{"formula": "hexagonal Lu₃Fe₁₃C₂", "sg": "P6/mmm", "xc": "GGA-PBE", "largest spin moment on one atom [μB]": 2.340}
{"formula": "rhombohedral W₂MoN₃", "sg": "R3", "xc": "GGA-PBEsol", "lattice constant a [Å]": 5.022, "lattice constant c [Å]": 19.02, "density [g/cm³]": 12.12, "mean distance to the nearest neighbour [Å]": 1.981, "shortest distance from W to its first shell of neighbours [Å]": 1.976, "longest distance from W to its first shell of neighbours [Å]": 2.066}
{"formula": "trigonal Ga₂AlN₃", "sg": "P3m1", "case": "P3m1 order with 33% unlike pairs", "xc": "PET-OMAD-S (machine-learned potential)", "formation energy [eV per atom]": -0.90}
{"formula": "paraelectric LN", "case": "-1% biaxial strain in the (11-20) plane", "xc": "GGA-PBE", "lattice constant a [Å]": 5.191, "lattice constant c [Å]": 13.64, "density [g/cm³]": 4.590, "mean distance to the nearest neighbour [Å]": 1.974, "shortest distance from Li to its first shell of neighbours [Å]": 1.969, "longest distance from Li to its first shell of neighbours [Å]": 1.980, "expt.": "unstrained LiNbO3 (R-3c): a = 5.138, c = 13.499 Å (diffraction); unstrained LiNbO3 (trigonal 3m, R3c): density 4.64 g/cm³ (single crystal)"}
{"formula": "cubic YCu", "sg": "Pm3̄m", "case": "at 4 GPa", "xc": "SCAN", "density of states within about 0.2 eV of the Fermi level [states/eV per atom]": 0.526, "mean Fermi velocity [10⁵ m/s]": 6.541}
{"formula": "tetragonal PbZrS₃", "sg": "P4mm", "xc": "GW (G0W0@PBE)", "computed smallest direct gap [eV]": 2.342}
{"formula": "GeSi3O8", "sg": "C2/m", "xc": "GGA-PBE", "computed smallest direct gap [eV]": 3.910}
{"formula": "BiAlO3", "sg": "R3m", "case": "-1.2% biaxial strain in the (0001) plane", "xc": "GGA-PBEsol", "energy relative to the unstrained cell [meV/atom]": 4.141, "mean in-plane stress, positive in tension [GPa]": -4.883}